Computed values

| Compound | Space group | Case | observed | Theory | Remark | Volume [Å³ per atom] |
|---|---|---|---|---|---|---|
| BaSrZrSnO6 | F-43m | - | - | PBEsol | - | 14 |
| ScCu2InO4 | P-3m1 | - | - | SevenNet-l3i5+D3(BJ) (machine-learned potential) | - | 13 |
| cubic CaRuO3 | Pm-3m | - | CaRuO3 (Pnma): volume = 11.29 Å³/atom (diffraction) | PET-OMat-S (machine-learned potential) | not the ground state | 12 |
| Ga2AsP | P3m1 | - | - | PET-MAD-S 1.6 (machine-learned potential) | - | 21 |
| Pb2SeTe | R-3m | at 2 GPa | - | PET-MAD-S 1.6 (machine-learned potential) | - | 31 |
| gallium(II) sulfide | P-6m2 | - | GaS (P63/mmc): volume = 21.57 Å³/atom (diffraction) | PBE+D3(BJ) | - | 21 |
| MgS3 | Pmm2 | - | - | PET-OMat-S (machine-learned potential) | - | 19 |
| SnSiC2 | P-6m2 | - | - | LDA | - | 16 |
| YAuCu4 | F-43m | - | - | PBE | - | 15 |
| Cs2HgS2 | Pbam | +2.4% biaxial strain in the (010) plane | - | PBEsol | - | 37 |
| TaNbNi2Al4 | Cm | at 10 GPa | - | PBEsol | - | 14 |
| epsilon-FeSi | P213 | - | - | PET-OMat-S (machine-learned potential) | - | 11 |
| Nb4SbAsBi2 | Pc | - | - | PBEsol | - | 21 |
| SnMoS4 | Imma | - | - | PET-MAD-S 1.6 (machine-learned potential) | - | 22 |
| Ga3P2As | P3m1 | - | - | GFN1-xTB (tight binding) | - | 23 |
| hexagonal lanthanum chloride | - | - | - | PET-MAD-S 1.6 (machine-learned potential) | - | 27 |